Calculated properties

According to BLYP, YAlO3 (Pnma) has an ε_inf of 4.02. When it is measured, the electronic permittivity is 3.677 (orthorhombic distorted perovskite (Pbnm), single crystal, along a, 300 K, spectroscopic ellipsometry).
According to HSEsol, C-type Sc2O3 has an ε_inf of 3.95. Experiment gives it an electronic permittivity of 3.96 (square of refractive index).
At the HSE06 level, BaGd2ZnO5 (Pnma) (on the r2SCAN+rVV10 structure) (remark: on the structure from r²SCAN+rVV10) shows an ε_inf of 4.12.
At the HSE06 level, BaFeF4 (Cmc21) (on the r2SCAN structure) (remark: on the structure from r²SCAN) shows an ε_inf of 2.37.